* orthorhombic Hf3NbN2 [Amm2]: MACE-MPA-0 (machine-learned potential) (remark: without LO-TO splitting) highest optical phonon frequency at Γ 532 cm-1
* fluorite-type SnO2 [Fm-3m], on the lattice of ZrO2: LDA (remark: doubtful: the gap is so narrow that the bands may be crossed or inverted) calculated bandgap energy 0.06 eV; vs experimental value: unstrained SnO2 (rutile, P42/mnm): band gap 3.59 eV
* tetragonal Ba3Si4 [P4_2/mnm], +1.5% biaxial strain in the (110) plane: PBEsol E_strain 2.735 meV atom⁻¹, mean biaxial stress (tension positive) 1.037 GPa
* tetragonal TmFe4Ge2 [P4_2/mnm]: PBE volume 14.0 Å3/atom
* cubic MnFe [Pm-3m]: LDA Debye temperature from elastic constants 551.6 K
* α-WO3 [P4/ncc]: PET-OMAD-S (machine-learned potential) volume 13.7 Å3/atom; vs experimental value: volume 13.74 Å³/atom (diffraction)
* GeBi2Te4, two-dimensional (2D) nanosheet, +1% biaxial strain in its plane: optB88-vdW (remark: doubtful) ionization potential 4.92 eV
* orthorhombic MgGaAlO4 [Imma], -1.5% biaxial strain in the (001) plane: PET-OMAD-S (machine-learned potential) E_strain 3.059 meV atom⁻¹, mean biaxial stress (tension positive) -3.412 GPa
* trigonal Ge2As2Te5 [P-3m1], -3% biaxial strain in the (0001) plane: rev-vdW-DF2 volume 26.9 Å3/atom
* Ti3Sn [Pm-3m]: r2SCAN DOS near EF (about ±0.2 eV) 1.194 states/eV per atom, Hill shear modulus 49.17 GPa, modulus of elasticity (Hill average) 130.1 GPa, elastic stiffness c11 145.4 GPa, elastic stiffness c12 111.2 GPa, elastic stiffness c44 96.19 GPa
* monoclinic AuScBr4 [C2/m]: PET-OMat-S+D3(BJ) (machine-learned potential) formation energy per atom -1.29 eV per atom
* orthorhombic GeSi5 [Amm2]: RPBE (remark: doubtful: it includes the strain energy of another functional's geometry) formation energy per atom 0.03 eV per atom
* monoclinic HfTa2Nb4N7 [C2/m]: SevenNet-0 (machine-learned potential) (remark: without LO-TO splitting) highest optical phonon frequency at Γ 593 cm-1
* orthorhombic NiSi [Pmmn]: PBE unit-cell edge length c 4.721 Å, density 6.153 g/cm3, mean nearest-neighbor separation 2.357 Å; vs experimental value: c = 4.701 Å (synchrotron powder XRD, on the paper's own axes); NiSi (B31 (MnP type), Pnma): density 5.86 g/cm³
* B32 LiCd: PBE DOS near EF (about ±0.2 eV) 0.324 states/eV per atom, avg. Fermi velocity vF 10.51 10⁵ m/s
* In2GaAs3 [Imm2], -1% biaxial strain in the (001) plane: PBE maximum first-shell bond length around arsenic 2.664 Å, out-of-plane strain normal to (001) 0.986 %